Calculations on Mg on Ga's site next to Si on Ga's site in zinc-blende GaP (F-43m) with r²SCAN yield an E(d = 5.45 Å) − E(nearest pair) for q = 0 (lowest found) of 0.14 eV. With r²SCAN, we obtain for a (11-1) slab of Ag3PO4 (C2/c, #15) (terminated by a half-occupied layer of Ag, with O beneath) a calculated E_g,surf of 0.76 eV. Calculations on interstitial P in In4As3P (P-43m) with r2SCAN+rVV10 with HSE06 band edges yield a number of unpaired electrons in the +1 charge state of 0.00 and a number of unpaired electrons in the 0 charge state of 1. With r2SCAN+rVV10, we obtain for a (011) slab of MnPS3 (C2/m, #12) (terminated by a half-occupied layer of S, with a half-occupied layer of S, MnP, a half-occupied layer of S and 2 S beneath) a magnetization integrated within the sphere around each topmost Mn atom of 4.23 Bohr magnetons. With HSE06, we obtain for Cl on O's site next to N on O's site in alpha-Al2O3 (R-3c) (remark: the host may rearrange around Cl_O(-1)) a complex binding energy for E_F at the CBM (positive means attraction) of -0.03 eV. Calculations on a (011) slab of barium lanthanum aluminum oxide BaLaAlO4 (P2_12_12_1, #19) (terminated by a half-occupied layer of O, with O beneath) with r²SCAN yield a displacement of surface oxygen atoms away from the middle of the slab of -0.32 Å. Calculations on indium on the bismuth site (InBi) in bismuth indium telluride BiIn3Te6 (P2_1/m, #11) with r2SCAN+rVV10 with HSE06 band edges (remark: further charges may be stable) yield a double acceptor level (−2/−1) above E_v of 0.01 eV and a double acceptor level (−2/−1) below E_c of 0.23 eV. Experiment gives CoPt3 (Pm-3m) a saturation moment per atom of 0.61 μB. With r²SCAN, we obtain for CoPt3 (Pm-3m) a magnetic moment of 0.8 μ_B/atom. Calculations on a (103) slab of holmium iron germanide HoFe2Ge2 (I4/mmm, #139) (Fe-terminated, with Ge beneath) with r²SCAN yield a displacement of surface iron atoms away from the middle of the slab of -0.46 Å. Calculations on phosphorus-site arsenic (AsP) in strontium phosphide SrP2 (P2_1/c, #14) (4e position (0.43, 0.6, 0.28), grown under conditions most conducive to this defect) with r2SCAN with HSE06 band edges yield a formation energy (E_F = E_g/2) of 0.13 eV. Calculations on the copper tin oxide Cu3SnO4 (Cm, #8) with r²SCAN yield a calculated SOC-corrected band gap of 0.00 eV. With r2SCAN with HSE06 band edges, we obtain for an arsenic-site vacancy (VAs) in Be2GeSiAs4 (I-4, #82) a donor level (0/+1) above E_v of 0.30 eV, a donor level (0/+1) below E_c of 0.95 eV, an acceptor level (−1/0) above E_v of 0.89 eV and an acceptor level (−1/0) below E_c of 0.37 eV.